DFT results

HSE gives LaAlS3 (R-3c) a volume per atom of 20 Å3/atom.

HISS predicts that AgAl₄ (#166) (-3.6% [1-100] uniaxial strain) has a volume per atom of 16 Å3/atom.

r²SCAN predicts that Rh₃Ni₅ (#119) (remark: doubtful) has a volume per atom of 12 Å3/atom.

r²SCAN gives Y₃PdIn₅ (#189) a volume per atom of 24 Å3/atom.

GGA-PBEsol predicts that Sc₄InB₂N₇ (#166) (under 4.5 GPa pressure) has a volume per atom of 10 Å3/atom.

BEEF-vdW predicts that WMo7 (Fm-3m) has a volume per atom of 16 Å3/atom.

GGA-PBEsol gives SnSiCo₆Ge₄ (#191) a volume per atom of 14 Å3/atom.

GGA-PBEsol gives NaMnO₂ (#13) (+0.75% [001] uniaxial strain) a volume per atom of 11 Å3/atom. Measurements on unstrained NaMnO2 (C2/m) find a volume of 10.70 Å³/atom (diffraction).

GFN1-xTB (tight binding) predicts that GaAl₇P₂As₆ (#6) has a volume per atom of 22 Å3/atom.

r²SCAN gives AuInGeS₄ (#82) a volume per atom of 24 Å3/atom.

r²SCAN predicts that Ca₂Ir₃As₄ (#99) (+1.5% [001] uniaxial strain) has a volume per atom of 19 Å3/atom.

r²SCAN gives alpha-Al₄SiC₄ (-2% [0001] uniaxial strain) a volume per atom of 11 Å3/atom. Experiment gives unstrained Al4SiC4 (P63mc) a volume of 11.20 Å³/atom (298 K, diffraction).

HSE predicts that LiCd₂AlSe₄ (#82) has a volume per atom of 26 Å3/atom.

mBEEF predicts that D03 Fe₃Ge (spin-paired calculation) has a volume per atom of 11 Å3/atom. Measurements on Fe3Ge (P63/mmc) find a volume of 12.21 Å³/atom (diffraction).

PET-OMAD-S (machine-learned potential) predicts that HfNb₂AlC₂ (#194) has a volume per atom of 14 Å3/atom.

HSE gives L12 TiPt3 (Pm-3m) (+0.5% uniaxial strain along [001]) a volume per atom of 15 Å3/atom. In experiments on unstrained TiPt3 (Pm-3m), the volume is 14.80 Å³/atom (diffraction).

HSE gives Ti₄W₅ (#139) (+2.4% [100] uniaxial strain) a volume per atom of 16 Å3/atom.

r²SCAN gives HfNb₃Mo₂Ge₄ (#38) a volume per atom of 16 Å3/atom.

GFN1-xTB (tight binding) predicts that Ti₄C₃Pb (#166) has a volume per atom of 12 Å3/atom.

SevenNet-l3i5 (machine-learned potential) gives ZrFeCo (#74) a volume per atom of 14 Å3/atom.

DFT-LDA predicts that AlGa₃S₄Cl₄ (#8) has a volume per atom of 22 Å3/atom.

HSE gives Hf₂Zr₂C₃O (#166) (under 5 GPa pressure) a volume per atom of 12 Å3/atom.

MS-B86bl gives Ca₂CdPt₄Ge₃ (#115) a volume per atom of 19 Å3/atom.

GGA-PBEsol predicts that CuCo₅ (#65) has a volume per atom of 11 Å3/atom.

GGA-PBEsol gives Zr₂GeSb₃ (#115) a volume per atom of 22 Å3/atom.

GGA-PBEsol predicts that TaNb3N4 (P21/m) (at 12 GPa) (remark: doubtful: the cells may differ in a second way, such as a distortion that only some of them made, so their differences needn't come from the stated change) has a volume per atom of 10 Å3/atom.

r2SCAN-L gives PdPbI₆ (#166) ((0001) in-plane biaxial strain of +0.75%) a volume per atom of 43 Å3/atom.

HSE06+D3 gives IrSi₄O₁₀ (#130) a volume per atom of 14 Å3/atom.

r2SCAN+D3(BJ) gives AlGaTe2 (Cm) a volume per atom of 31 Å3/atom.

GGA-PBEsol predicts that NiCuAl₂ (#44) ((001) in-plane biaxial strain of +3%) has a volume per atom of 13 Å3/atom.

PET-OMat-S (machine-learned potential) predicts that beta-CuCNS (R3m) has a volume per atom of 18 Å3/atom. In the lab, CuCNS (Pbca) shows a volume of 16.53 Å³/atom (diffraction).

SevenNet-0+D3(BJ) (machine-learned potential) predicts that Zn₄Sn₄PNAs₆ (#1) has a volume per atom of 23 Å3/atom.